At the LDA level, Sn₃S₂Se₄ (P3m1) shows an atomic volume of 23.6 Å³/atom.
According to PET-OMat-S (machine-learned potential), In2Ag3Sn2 (C2/m) (remark: doubtful) has an atomic volume of 23.1 Å³/atom.
Experiment gives unstrained Li2ZnSnSe4 (Pc) a volume of 24.45 Å³/atom (296 K, diffraction). At the PET-MAD-S 1.6 (machine-learned potential) level, Li₂ZnSnSe₄ (I4̄) ((001) biaxial strain, ε = -1%) shows an atomic volume of 24.6 Å³/atom.
According to PBE, In₅P₂As₂Sb (Imm2) ((001) biaxial strain, ε = -3%) has an atomic volume of 28.7 Å³/atom.
In experiments on Li2AgIn (F-43m), the volume is 17.74 Å³/atom (diffraction). At the rVV10 level, Li₂AgIn (Fm3̄m) shows an atomic volume of 17.6 Å³/atom.
At the PBE+rVV10L level, NbMoSe₂Te₂ (P6̄m2) shows an atomic volume of 23.7 Å³/atom.
At the PET-MAD-S 1.6 (machine-learned potential) level, cubic Laves phase yttrium dialuminide shows an atomic volume of 20.3 Å³/atom.
At the PBE+D3 level, MgHgZn3Se5 (R3m) (remark: doubtful: the cell isn't fully relaxed) shows an atomic volume of 24.8 Å³/atom.